Calculated properties

At the DFT (PBEsol) level, InBi in P4/mmm shows an atomic volume of 28.6 Å3/atom. As measured, InBi (P4/nmm) has a volume of 29.88 Å³/atom (diffraction).
At the DFT (r2SCAN) level, MgBeGe2P4 in I-4 shows an atomic volume of 19.7 Å3/atom.
According to rev-vdW-DF2, Pb2SeTe in Pmn21 has an atomic volume of 32.1 Å3/atom.
According to DFT (r2SCAN), MgMnGe in P4/nmm (remark: doubtful) has an atomic volume of 17.5 Å3/atom. Experiment gives it a volume of 17.21 Å³/atom (diffraction).
According to r2SCAN+rVV10, K2MnBr4 in I4/mmm (remark: not the ground state) has an atomic volume of 32.0 Å3/atom.
According to DFT (PBEsol), Ba3RhC3N3 in P63/m (at 2 GPa) has an atomic volume of 20.2 Å3/atom.
According to DFT (r2SCAN), Y2Si2O7 in Fd-3m (+0.5% uniaxial strain along [110]) has an atomic volume of 10.1 Å3/atom. Experimentally, unstrained Y2Si2O7 (C2/m) has a volume of 12.91 Å³/atom (100 K, diffraction).
At the OFR2 level, V2Al in I4/mmm shows an atomic volume of 13.9 Å3/atom.
According to DFT (PBEsol), Ta3Zr2Fe2 in C2/m (ε_biax = -2.4% in the (001) plane) has an atomic volume of 16.7 Å3/atom.
According to rev-vdW-DF2, ZrTe2 in P63mc (+1.2% uniaxial strain along [11-20]) has an atomic volume of 30.8 Å3/atom.
At the DFT (PBEsol) level, Mg3PbSe2Te2 in Fmm2 shows an atomic volume of 31.8 Å3/atom.
At the DFT (r2SCAN) level, Pt8Al in I4/mmm (uniaxial strain ε = -1% along [001]) shows an atomic volume of 15.0 Å3/atom.